ZnSc₂Se₄ in Fd-3m, no. 227; HSEsol; computed band-gap energy 0.9 eV [lab value: band gap = 1.33 eV (powder, band-to-band photoluminescence peak)]
YBiSe₃ in R3m, no. 160, start: r²SCAN; GW (G₀W₀@r2SCAN); computed band-gap energy 1.7 eV
ilmenite NaBiO3 in R-3; HSE; computed band-gap energy 2.7 eV [lab value: optical gap = 2.6 eV (at an unstated temperature)]
LaMg₄Ni in P-62m, no. 189; r²SCAN; computed band-gap energy 0.0 eV